ErCu4Au in F-43m
functional: DFT-r2SCAN
E_form: -0.38 eV/atom

(0001) 1T-chromium diselenide surface
functional: r2SCAN+rVV10
surface energy: 0.27 J/m2

(041) Zr3Ni2Ge3 surface in Cmcm, No. 63, treated as non-magnetic
functional: DFT-r2SCAN
surface energy: 1.81 J/m2

(10-10) ZrSn2 surface in P6222, No. 180
functional: DFT-r2SCAN
WF: 3.86 eV

La2NiPt in Amm2, No. 38
functional: r2SCAN, for its lowest face
surface energy γ: 0.73 J/m2
work function: 2.38 eV

Co2Si in Pnma, (001) surface
functional: DFT-r2SCAN
WF: 4.61 eV

SrPtZn in Cmcm, No. 63
functional: DFT-r2SCAN
density ρ: 8.81 g/cm3
ΔE vs. competing phases: 72 meV per atom
energy of cohesion: 3.69 eV/atom
electronic density of states at the Fermi level N(EF): 0.31 per eV per atom

(0001) Mg7Zn4SnO12 surface in P3m1, No. 156
functional: DFT-r2SCAN
remark: may be polar
surface energy: 0.60 J/m2

(111) PtGa surface in P4/mmm, No. 123
functional: DFT-r2SCAN
surface energy: 0.50 J/m2

Mo2Ga2C in P63/mmc, (0001) surface, slab: large
functional: learned potential, on a structure that it relaxed and DFT didn't
carbon adsorption energy predicted by a machine-learning interatomic potential on a structure optimised by the potential rather than by DFT: 2.21 eV
oxygen adsorption energy predicted by a machine-learning interatomic potential on a structure optimised by the potential rather than by DFT: -0.31 eV
E_ads(C) − E_ads(O) from an MLIP (MLIP-relaxed structure, no DFT relaxation): 2.51 eV

MgZnO2 in P3m1, No. 156
functional: r2SCAN, Reuss's bound at 300 K
BR (300 K, r2SCAN): 131.7 GPa

Cs2CaF4 in I4/mmm, No. 139
functional: an estimate of Ce³⁺'s light (r2SCAN+U ΔSCF and a learned potential's force constants, scaled to measurement)
est. Ce(III) 5d-to-4f transition energy in emission: 3.72 eV

(110) MnCoGa surface in I4mm, No. 107
functional: DFT-r2SCAN
remark: on (110), nearest to Co
kinetic barrier to dissociative adsorption of H2 gas with the r2SCAN meta-GGA: 0.04 eV
DFT-r2SCAN transition-state energy for bond cleavage in H2: 0.04 eV

CrCoB3 in Cmcm, No. 63
functional: DFT-r2SCAN
maximum local magnetic moment: 1.68 Bohr magnetons
saturation magnetic polarisation Js: 0.00 T
modulus of the electron spin polarization P(EF): 0.00 %
E(lowest non-FM order) − E(FM): -34 meV per magnetic atom

(102) CeCu2Ge2 surface in I4/mmm, No. 139
functional: DFT-r2SCAN
WF: 3.42 eV

BaCa23Sn4O32 in Cmmm, No. 65
functional: r2SCANh
E_form: -2.94 eV/atom

ScInTe3 in R3m, No. 160
functional: vdW-DF-cx
net spin moment: 0.00 μ_B/atom

Y3Hf4N8 in C2/m, No. 12
functional: DFT-r2SCAN
cell volume per atom: 13.5 Å³ per atom

Co7PdSi16 in Fm-3m, No. 225
functional: DFT-r2SCAN
cell volume per atom: 12.8 Å³ per atom

Ta2Be in I4/mcm, No. 140
functional: DFT-r2SCAN
weighted surface energy γ̄ (Wulff shape): 2.96 J/m2
ECS flatness: 1
crystal elongation from the Wulff construction: 1.04
particle sphericity from the Wulff construction: 0.97
nanoparticle formation energy (size 5 nm): 0.149 eV/atom

(011) PbTi3O7 surface in P21/m, No. 11
functional: DFT-r2SCAN
surface energy: 0.70 J/m2

(221) niobium surface in Pm-3n, No. 223
functional: DFT-r2SCAN
WF: 3.73 eV
measured: Nb (Im-3m): work function 4 eV (W0 in W = W0 + alpha T, extrapolated to 0 K, thermionic emission)

Hf4PdCu in Cmmm
functional: DFT-r2SCAN
density ρ: 12.96 g/cm3
ΔE vs. competing phases: 6 meV per atom
energy of cohesion: 5.95 eV/atom
electronic density of states at the Fermi level N(EF): 0.59 per eV per atom

Th3As4 in I-43d
functional: DFT-HSE06
computed Eg: 0.59 eV
measured: band gap 0.43 eV (experimental value quoted from the Gmelin handbook)

(001) MgAlSiN3 surface in P21, No. 4
functional: HSE06, as a correction to r2SCAN+rVV10
remark: about 0.5 eV more on a face of like energy
HSE06-calculated ionization energy (IE): 5.56 eV
electron affinity χ of the lowest-energy surface calculated with HSE06: -0.23 eV

(10-11) Li3AgZn surface in R3m, No. 160
functional: DFT-r2SCAN
surface energy: 0.71 J/m2

trigonal GeSb4Te7 in P-3m1
functional: HSE06+D3
E_form: -0.12 eV/atom
measured: formation enthalpy -135.32 kJ/mol, or -0.11687 eV/atom (layered tetradymite-like, 298 K, silver-saturated, extrapolated from 455-505 K, EMF of galvanic cells)

Ga4GeC4 in P63mc, No. 186, atoms: as cut
functional: G0W0@r2SCAN
one-shot GW band gap: 1.58 eV

columbite titanium dioxide
functional: DFT-r2SCAN
computed minimum direct band gap: 3.08 eV
measured: TiO2 (anatase, I41/amd): smallest direct gap 3.5 eV

Sr4Rh in Cmce, No. 64
functional: DFT-r2SCAN
net spin moment: 0.00 μ_B/atom

Cu5Zn4Te3O18 in C2/c, neutral O vacancy
functional: DFT-r2SCAN
M_tot(with vacancy) − M_tot(pristine): 0.00 Bohr magnetons

Ta6S in P-1, No. 2, C_i defect
functional: DFT-r2SCAN
binding energy of an extra carbon atom to the host lattice: 1.50 eV
volume occupied by a single inserted C atom: 4.2 Å^3
change in total magnetic moment of the cell on adding one C atom: 0.00 Bohr magnetons